Calculated properties

Compound & Symmetry & System & Method & Remark & Result & experimental value \\
\hline
Zr$_3$FeZn$_2$ & P4/mmm & - & r2SCAN+rVV10 & - & energy of formation -0.24 eV/atom & - \\
BaGaSb & P3m1 & - & r2SCAN meta-GGA & - & shear modulus (Hill average) 21.59 GPa; Young's modulus (Hill average) 54.43 GPa; elastic constant C11 68.17 GPa; elastic constant C12 20.36 GPa; elastic constant C13 27.64 GPa & - \\
MgPb$_2$Fe$_2$S$_5$ & R3m & - & optB86b-vdW & - & density of states within about 0.2 eV of the Fermi level 0.770 states/eV per atom; spin polarisation near the Fermi level -72.04 %; largest spin moment on one atom 3.300 μB & - \\
NaInGeO$_4$ & I$\bar{4}$ & - & r2SCAN meta-GGA & - & energy of formation -1.81 eV/atom & - \\
Al3PAs2 & Cmc21 & - & r2SCAN meta-GGA & - & hole mass (harmonic mean over directions) 0.385 m_e & - \\
GdRu2 & Fd-3m & - & PBEsol+U & not the ground state & net moment 0.00 μB/atom & GdRu2 (MgZn2 type, P63/mmc): saturation moment per atom = 2.1 μB (0 K) \\
Cu$_4$ZrTe$_4$ & I$\bar{4}$2m & - & BEEF-vdW & - & hole mass (harmonic mean over directions) 0.627 m_e & - \\
AgNi2AlO4 & I-42m & on the lattice of AgZn2AlO4 & r2SCAN+rVV10 & - & net moment 0.50 μB/atom & - \\
Tl$_3$H$_2$Br & Immm & at 1.5 GPa & r2SCAN meta-GGA & - & density of states within about 0.2 eV of the Fermi level 0.234 states/eV per atom & - \\
FeGa$_2$Si & P6$_3$/mmc & -2.4% biaxial strain in the (0001) plane & HSE06 hybrid DFT & - & lowest optical phonon at the zone centre (negative if imaginary) 111.3 cm⁻¹ & - \\
MgNiPd2 & P4/mmm & - & HSE06 hybrid DFT & - & volume 14.0 Å³/atom & - \\
Li$_2$BaTe$_2$ & P$\bar{3}$m1 & - & PET-OMat-S+D3(BJ) (machine-learned potential) & - & bulk modulus 30 GPa & - \\
CsCl-type RhAl & - & +2% biaxial strain in the (111) plane & PET-OMat-S (machine-learned potential) & - & energy relative to the unstrained cell 11.95 meV/atom; mean in-plane stress, positive in tension 6.862 GPa & - \\
Be$_3$ZnSeTe$_3$ & Pm & - & MACE-MPA-0 (machine-learned potential) & - & bulk modulus 63 GPa & - \\
SrScPt$_2$Zn & I$\bar{4}$m2 & - & r2SCAN meta-GGA & - & resistivity from phonons at 300 K (in the basal plane) 22.18 μΩ cm; resistivity from phonons at 300 K (along c) 14.88 μΩ cm; electron-phonon coupling constant λ 0.228; electrons' mean free path at 300 K 10.57 nm & - \\
HgAl$_2$Se$_2$ & R$\bar{3}$m & - & mBEEF & - & volume 30.6 Å³/atom & - \\
BaSrCu3O5 & Amm2 & -3% biaxial strain in the (001) plane & MACE-MPA-0 (machine-learned potential) & - & lowest optical phonon at the zone centre (negative if imaginary) 37.52 cm⁻¹ & - \\
NaIrS2 & R-3m & - & PET-OMAD-S (machine-learned potential) & without LO-TO splitting & top optical phonon 342 cm-1 & - \\
La6As2PSb3 & C2/m & - & HSE06 hybrid DFT & - & volume 31.7 Å³/atom & - \\
Zr$_5$Zn & P4/mmm & - & HISS & - & calculated band gap 0.00 eV & - \\
orthorhombic Sb$_2$Se$_3$ & - & -2% biaxial strain in the (010) plane & SevenNet-0+D3(BJ) (machine-learned potential) & - & energy relative to the unstrained cell 2.631 meV/atom; mean in-plane stress, positive in tension -0.836 GPa & - \\
ordered In$_{0.25}$Ga$_{0.75}$As & Pmm2 & +1% biaxial strain in the (010) plane & HSE06 hybrid DFT & - & longest distance from As to its first shell of neighbours 2.629 Å; strain normal to the (010) plane -0.528 % & - \\
K2AlF5 & P4/mmm & - & r2SCAN meta-GGA & - & energy of formation -3.52 eV/atom & - \\
CoCuW$_2$P$_4$ & P$\bar{3}$m1 & - & r2SCAN meta-GGA & - & volume 13.7 Å³/atom & - \\
chalcostibite CuSbS$_2$ & Pnma & -1% uniaxial strain along [001] & DFT (PBEsol) & - & lowest optical phonon at the zone centre (negative if imaginary) 30.24 cm⁻¹; mean lattice thermal conductivity at 300 K 3.343 W/(m K); mean lattice thermal conductivity at 300 K with a single isotope of each element 3.356 W/(m K) & unstrained CuSbS2 (Pnma): thermal conductivity = 1.5 W/(m K) (300 K) \\
ordered Ge$_{0.125}$Si$_{0.875}$ & P$\bar{4}$m2 & +3% biaxial strain in the (001) plane & DFT (PBEsol) & - & volume 21.0 Å³/atom & - \\
ordered CdS$_{0.25}$Se$_{0.5}$Te$_{0.25}$ & I$\bar{4}$2m & - & PET-MAD-S 1.6+D3(BJ) (machine-learned potential) & - & lowest optical phonon at the zone centre (negative if imaginary) 37.17 cm⁻¹; mean lattice thermal conductivity at 300 K 4.469 W/(m K); lattice thermal conductivity across the c axis at 300 K 4.449 W/(m K); lattice thermal conductivity along the c axis at 300 K 4.509 W/(m K); mean lattice thermal conductivity at 300 K with a single isotope of each element 4.525 W/(m K) & - \\
Nb$_3$W$_5$ & Im$\bar{3}$m & - & r2SCAN meta-GGA & - & density 14.99 g/cm³; mean distance to the nearest neighbour 2.783 Å; lattice constant a 6.427 Å; mean distance from the Nb site to its 8 nearest neighbours 2.783 Å & - \\
Sr$_2$PdCuAs$_2$ & P$\bar{6}$m2 & - & DFT (PBEsol) & - & bulk modulus 69 GPa & - \\
ordered In$_{0.25}$Ga$_{0.75}$As$_{0.25}$Sb$_{0.75}$ & R3m & - & r2SCAN+D3(BJ)+SOC & doubtful: it includes the strain energy of another functional's geometry & energy of formation -0.21 eV/atom & - \\
V$_3$Mo$_2$Ru & P4/mmm & - & TPSS & - & energy of formation -0.21 eV/atom & - \\
Ge3Sn2SeTe4 & I4mm & - & TASK & doubtful: the gap is so narrow that the bands may be inverted & hole mass (harmonic mean over directions) 0.094 m_e & - \\